When C20H20S2 (P-1) (pressure: 2 GPa) is calculated with TASK, the calculated smallest direct gap is 3.118 eV. When C2N2S (Pbca) ((100)-plane biaxial strain: +1%) is calculated with DFT (LDA), the calculated smallest direct gap is 3.538 eV. When C10H6Se2 (P-1) (pressure: 0.5 GPa) is calculated with HSE12, the calculated smallest direct gap is 3.333 eV. We ran r²SCAN+rVV10 on YClAt2 (R3m) (on the lattice of LaClAt2) and found that its calculated smallest direct gap is 2.075 eV. We ran DFT-HSE06 on CuInTe2 (I-42d) (+2% biaxial strain in the (001) plane, other dimensions held) and found that its calculated smallest direct gap is 0.897 eV. In experiments on unstrained CuInTe2 (I-42d), the band gap is 0.98 eV. When BiInSe2Te (R-3m) is calculated with DFT (LDA), the calculated smallest direct gap is 0.421 eV. We ran DFT-HSE06 on Lu2NbVO8 (I-4m2) and found that its calculated smallest direct gap is 5.050 eV. When AgHg2AlS4 (I-42m) is calculated with DFT-HSE06, the calculated smallest direct gap is 1.601 eV. We ran DFT (LDA) on CdI2-type silicon disulfide (P-3m1) and found that its calculated smallest direct gap is 1.859 eV. We ran vdW-DF-cx on Cs3Ag2I (P4/mmm) (under uniaxial strain of +1.5% in the [100] direction) and found that its calculated smallest direct gap is 1.201 eV. When BeHg3SeTe3 (Amm2) (at 2 GPa) is calculated with DFT-HSE06, the calculated smallest direct gap is 0.624 eV and the median energy of the optical transitions is 4.130 eV. We ran DFT-HSE06 on LuNbSe4 (C2/c) ((001)-plane biaxial strain: -0.5%) and found that its calculated smallest direct gap is 0.619 eV. When Na6CdS4 (P63mc) (at the lattice parameters of Na6FeS4) is calculated with DFT-HSE06, the calculated smallest direct gap is 3.257 eV. When unstrained Na6CdS4 (P63mc) is measured, the band gap is 2.92 eV (diffuse reflectance). When C10F8 (P21/c) is calculated with HSE06+D3(BJ), the calculated smallest direct gap is 4.017 eV. When SiSn (P-3m1) is calculated with M06-SX (remark: doubtful), the calculated smallest direct gap is 0.807 eV. We ran DFT-HSE06 on BaHTeI (P63mc) and found that its calculated smallest direct gap is 3.497 eV and its hole mass (harmonic mean over directions) is 1.131 m_e. When Zn3SeTe2 (C222) is calculated with DFT-HSE06, the calculated smallest direct gap is 1.377 eV. When chalcopyrite CuAlSe2 (I-42d) (-1.5% biaxial strain in the (100) plane) is calculated with DD-r²SCANH, the calculated smallest direct gap is 2.419 eV. When unstrained CuAlSe2 (I-42d) is measured, the band gap is 2.67 eV (direct). We ran r²SCAN0 on CO2 (P42/mnm) (at 1.5 GPa) and found that its calculated smallest direct gap is 10.26 eV. We ran vdW-DF-cx on C8H4N2S2 (P21/c) and found that its calculated smallest direct gap is 2.953 eV. When C16H10ZnN4O2 (P-1) (pressure: 3 GPa) is calculated with DD-RSH-CAM, the calculated smallest direct gap is 4.303 eV. We ran SCAN0 on Mg2SnSe4 (Fd-3m) and found that its calculated smallest direct gap is 1.271 eV. When cubic sodium tantalate (Pm-3m) is calculated with DFT-HSE06, the calculated smallest direct gap is 4.542 eV. Measurements on NaTaO3 (perovskite, Pnma) find a band gap of 4.0 eV (approximate). We ran DFT-PBEsol on MgZnSSe (R3m) (-1% biaxial strain in the (10-10) plane) and found that its calculated smallest direct gap is 1.865 eV.